DFT results

Crystal & Symmetry & System & Functional & Remark & Theoretical band gap [eV] & measured \\
\hline
W3TiSe5Te3 & P3m1 & - & LAK & - & 0.00 & - \\
monoclinic Pt3Pd2Ni3Si4 & Pm & - & DFT (PBE) & - & 0.00 & - \\
orthorhombic Pb3ZrTi2O9 & Pmm2 & +1% (010) biaxial strain & DFT-LDA & - & 1.92 & - \\
rhombohedral ordered Mg0.5Zn0.5O & R-3m & - & HSE06@PBE & - & 4.75 & Mg0.5Zn0.5O (alloy): band gap 4.5 eV (film) \\
rock-salt zinc oxide & - & - & DFT-LDA & - & 0.71 & ZnO (hexagonal): band gap 3.2 eV (300 K, direct) \\
tetragonal strontium hafnate & - & - & WC & - & 4.02 & SrHfO3 (cubic perovskite, Pm-3m): band gap 6.1 eV \\
rhombohedral ordered RuGe0.25Si0.75 & R3 & with the lattice vectors of Co4GeSi3 & DFT-LDA & doubtful: the gap is so narrow that the bands may be crossed or inverted & 0.12 & - \\
hexagonal ordered In0.5Ga0.5Te & P-6m2 & - & r2SCAN meta-GGA & - & 0.52 & - \\
hexagonal iron palladium & P63/mmc & -2% (0001) biaxial strain & DFT (PBEsol) & - & 0.00 & - \\
trigonal ordered In0.5Ga0.5Se & P-3m1 & -1.2% (0001) biaxial strain & HSEsol & - & 1.38 & - \\
monoclinic MgSnSi2O7 & C2 & - & PBE0 & - & 5.88 & - \\
cubic cadmium thiogallate & Fd-3m & with the lattice vectors of CdIn2S4 & HSE06 hybrid DFT & - & 1.61 & unstrained CdGa2S4 (I-4): band gap 3.44 eV \\
trigonal ScCu2InO4 & P-3m1 & +3% (0001) biaxial strain & HSE06 hybrid DFT & - & 2.00 & - \\
YLuCl6 & - & 2D sheet, under an in-plane biaxial strain of +0.75% & DFT (PBE) & - & 5.20 & - \\
hexagonal InGaGe & P63/mmc & with the lattice vectors of InAlGe & DFT (PBE) & - & 0.00 & - \\
LuAlO3 & R-3c & on the lattice of ScAlO3 & DFT (PBEsol) & - & 5.51 & - \\
cubic SrCaHfZrO6 & F-43m & under 3 GPa pressure & r2SCAN meta-GGA & - & 4.10 & - \\
PtSSe & - & sheet, +1% biaxial strain in its plane & DFT (PBE) & - & 1.38 & - \\
monoclinic Mo2SSe2Te & P21/m & (001) plane strained biaxially by +2.4%, remaining dimensions unchanged & r²SCAN+D3(BJ) & - & 0.66 & - \\
orthorhombic Sb3InO4S2 & Amm2 & under 8 GPa pressure & DFT (PBEsol) & - & 0.00 & - \\
tetragonal LaYAl2O6 & P4/mmm & - & PBE0@PBE & - & 5.61 & - \\
InGaSeTe & - & 2D sheet & HSE06 hybrid DFT & - & 1.15 & - \\
Ga2TeSe & R3m & - & GW (G0W0 from PBEsol) & - & 0.62 & GaTe0.5Se0.5 (alloy, monoclinic, C2/m): band gap 1.8 eV (nanostructure, photoluminescence) \\
orthorhombic Ti2CrSi6 & C222 & - & DFT (PBE) & - & 0.00 & - \\